ordered Ta0.5Nb0.5N in Imm2 by DFT-PBEsol → mean atomic volume 10.6 Å³/atom
Na6S5O in P31m by DFT-r2SCAN → mean atomic volume 21.0 Å³/atom
Ba2ZrTiO6 in P4/mmm by DFT-PBEsol → mean atomic volume 13.5 Å³/atom
SnGe2N4 in I-42d by DFT-PBEsol → mean atomic volume 12.4 Å³/atom
ordered K1.5Na0.5Ga3 in I4mm by PET-MAD-S 1.6 (machine-learned potential) → mean atomic volume 26.1 Å³/atom
Hf2CN in P4/mmm by SevenNet-0 (machine-learned potential) → mean atomic volume 12.1 Å³/atom
Mg3CdSSeTe2 in Pmm2 by DFT-PBEsol (remark: doubtful) → mean atomic volume 28.9 Å³/atom
GaAlAsSb in R3m by PET-OMat-S (machine-learned potential) → mean atomic volume 26.7 Å³/atom
ZnTe in F-43m by DFT-PBE → mean atomic volume 29.3 Å³/atom; vs lab value: volume 28.22 Å³/atom (diffraction)
K4P3 in Cmcm by DFT-PBE → mean atomic volume 31.0 Å³/atom; vs lab value: volume 29.86 Å³/atom (diffraction)
Ca3MgF8 in Pm-3m by vdW-DF-cx → mean atomic volume 12.8 Å³/atom
WMoGe2Si2 in C2/m by DFT-PBEsol → mean atomic volume 14.1 Å³/atom